Compound	Symmetry	measured	Method	Result
AgAsSe2	#15	AgAsSe2 (rocksalt (B1), Fm-3m): band gap = 0.9 eV	r2SCAN+rVV10	theoretical lowest direct bandgap 1.38 eV
Ca2PbZrSi2O10	#2	-	HSE06	theoretical lowest direct bandgap 4.25 eV
defect chalcopyrite CdAl2S4	-	band gap = 3.94 eV (single crystal, 85 K, transmittance and reflectance), band gap = 4.2 eV (tetragonal, approximate)	HSE06	theoretical lowest direct bandgap 4.09 eV; theoretical Eg^SOC 4.03 eV
CsYTiNbO6F	#4	-	HSE06	theoretical lowest direct bandgap 4.86 eV; theoretical Eg^SOC 4.86 eV; theoretical density 4.90 g/cm^3; decomposition energy (negative if stable) 47 meV per atom
Bi2HgO2S2	#115	-	HSE06	theoretical lowest direct bandgap 2.24 eV
Ru2Si2O9	#8	-	HSE06	theoretical lowest direct bandgap 2.16 eV
Mg2In2SeS4	#164	-	HSE06	theoretical lowest direct bandgap 1.34 eV; theoretical Eg^SOC 1.21 eV
TlAgSe2	#33	TlAgSe2 (phase not stated): band gap = 0.7 eV	HSE06	theoretical lowest direct bandgap 0.08 eV; theoretical Eg^SOC 0.00 eV
Ba2Mo2O4(OH)F7	#2	-	HSE06	theoretical lowest direct bandgap 5.02 eV; theoretical Eg^SOC 4.99 eV
PbIn16Se7S16	#1	-	HSEsol	theoretical lowest direct bandgap 2.09 eV; theoretical Eg^SOC 2.00 eV; theoretical density 4.30 g/cm^3; decomposition energy (negative if stable) 93 meV per atom
CuAlI4	P-42c	-	HSE06	theoretical lowest direct bandgap 3.88 eV; theoretical Eg^SOC 3.66 eV; theoretical density 4.24 g/cm^3; decomposition energy (negative if stable) -23 meV per atom
Rb3VO4	#62	-	HSE06	theoretical lowest direct bandgap 5.50 eV; theoretical Eg^SOC 5.50 eV
MgSbF5	#85	-	HSE06	theoretical lowest direct bandgap 6.73 eV
La3Al5O12	Ia-3d	-	HSE06	theoretical lowest direct bandgap 5.24 eV; theoretical Eg^SOC 5.23 eV; theoretical density 5.21 g/cm^3; decomposition energy (negative if stable) 55 meV per atom
CaMgNiH4	#198	-	HSE06	theoretical lowest direct bandgap 2.98 eV
AlP	#61	AlP (F-43m): smallest direct gap = 3.55 eV (300 K)	HSE06	theoretical lowest direct bandgap 2.78 eV
CaSb2O4	#135	-	HSE06	theoretical lowest direct bandgap 3.60 eV; theoretical Eg^SOC 3.58 eV; theoretical density 4.34 g/cm^3; decomposition energy (negative if stable) 47 meV per atom
BiAlTeO6	#163	-	HSE06	theoretical lowest direct bandgap 4.00 eV
K4SnS4	#218	-	HSE06	theoretical lowest direct bandgap 3.82 eV
K2Li4SrGe24P24	#83	-	r²SCAN	theoretical lowest direct bandgap 1.57 eV
Th2Mg2C3	#199	-	HSE06	theoretical lowest direct bandgap 0.93 eV; theoretical Eg^SOC 0.50 eV
CaNb2O6	P21/c	-	HSE06	theoretical lowest direct bandgap 4.76 eV
wurtzite MnO	P63mc	-	HSE06	theoretical lowest direct bandgap 1.99 eV
Sr3SnO5	#74	-	HSE06	theoretical lowest direct bandgap 4.45 eV